[r²SCAN-L] tetragonal AgAuIn2 [P4/mmm], under an applied pressure of 10 GPa: volume = 19.0 Å³/atom
[rVV10] monoclinic HfZrS4 [P2/m], uniaxial strain ∥ [010]: -1% (remark: without LO-TO splitting): highest zone-center phonon frequency = 328 cm-1
[AM05] cubic ZrRuFePb [F-43m]: density of states within about 0.2 eV of the Fermi level = 0.260 states/eV per atom, mean Fermi velocity = 2.213 10⁵ m/s
[DD-r²SCANH] chalcopyrite MgSiP2 [I-42d], -0.75% uniaxial strain along [001]: calculated smallest direct gap = 2.106 eV; vs experiment: unstrained MgSiP2 (chalcopyrite, I-42d): band gap = 2.34 eV (UV-vis-NIR transmittance)
[GGA-PBEsol] cubic zinc selenide: volume = 22.3 Å³/atom; vs experiment: volume = 22.76 Å³/atom (diffraction)
[mBEEF] WC-type niobium nitride [P-6m2], (10-10) in-plane biaxial strain of -2%: density of states within about 0.2 eV of the Fermi level = 0.102 states/eV per atom, energy relative to the unstrained cell = 21.73 meV/atom, mean in-plane stress, positive in tension = -15.98 GPa
[rVV10] cubic SiF4 (silicon tetrafluoride) [I-43m], under an applied pressure of 2 GPa: volume = 13.5 Å³/atom; vs experiment: SiF4 (I-43m) at ambient pressure: volume = 15.83 Å³/atom (diffraction)
[PET-MAD-S 1.6 (machine-learned potential)] SrLa2S2F4 [I4/mmm], -0.5% biaxial strain in the (001) plane (remark: without LO-TO splitting): highest zone-center phonon frequency = 374 cm-1
[HSE06] orthorhombic platinum silicide, shear strain of +6.75% between the [010] and [100] directions: lowest optical phonon at the zone centre (negative if imaginary) = 12.03 cm⁻¹
[HISS+SOC] tetragonal CaLaS2F [P4/nmm]: calculated band gap = 1.19 eV
[HSE06+D3(BJ)] Sc2GeSe4 [R-3m]: lowest optical phonon at the zone centre (negative if imaginary) = -32.58 cm⁻¹
[GGA-PBEsol] TaNbAl6 [P4/mmm], on the lattice of TaNbW6: lowest optical phonon at the zone centre (negative if imaginary) = -146.2 cm⁻¹
[LDA] CsTiO6Cl [P312], -2.4% biaxial strain in the (0001) plane: energy relative to the unstrained cell = 14.65 meV/atom, mean in-plane stress, positive in tension = -6.499 GPa
[LDA] orthorhombic AgInSn [Ima2] (remark: doubtful: it includes the strain energy of another functional's geometry): energy of mixing from AgIn2 and AgSn2 in the I4/mcm structure = -4.462 meV/atom
[r²SCAN+D4] cubic CuBC4N4 (copper(I) tetracyanoborate) [P-43m]: calculated band gap = 3.47 eV
[PET-MAD-S 1.6 (machine-learned potential)] LaAuZnSb2 [P3m1]: formation energy = -0.68 eV/atom
[LDA] rhombohedral RbCrS2 [R3m], (10-10) in-plane biaxial strain of +1%: calculated band gap = 0.71 eV
[HSE06] tetragonal Ti4PtLi [P4/mmm] (remark: doubtful: it relaxed to a cell whose proportions differ from the given one's by over 8%): calculated band gap = 0.00 eV
[DD-RSH-CAM] GaAlN2 [Pmc21]: calculated band gap = 4.98 eV
[HISS] tetragonal TaVSi2Sb2 [P4mm]: calculated band gap = 0.00 eV
[GGA-PBEsol] TiVWCo [Imm2]: density of states within about 0.4 eV of the Fermi level = 0.774 states/eV per atom, highest zone-centre vibration of the computed cell = 322.5 cm⁻¹
[r²SCAN+D3(BJ)] triclinic I8BrCl3 [P1], (100) in-plane biaxial strain of -1.5%: energy relative to the unstrained cell = 0.915 meV/atom, mean in-plane stress, positive in tension = -0.254 GPa
[MACE-MPA-0 (machine-learned potential)] monoclinic Al2In2PAsSb2 [Cm], uniaxial strain ∥ [100]: -1.5%: lowest optical phonon at the zone centre (negative if imaginary) = 40.58 cm⁻¹
[GGA-PBEsol] monoclinic Ge4SnSi2C [Pm]: volume = 20.0 Å³/atom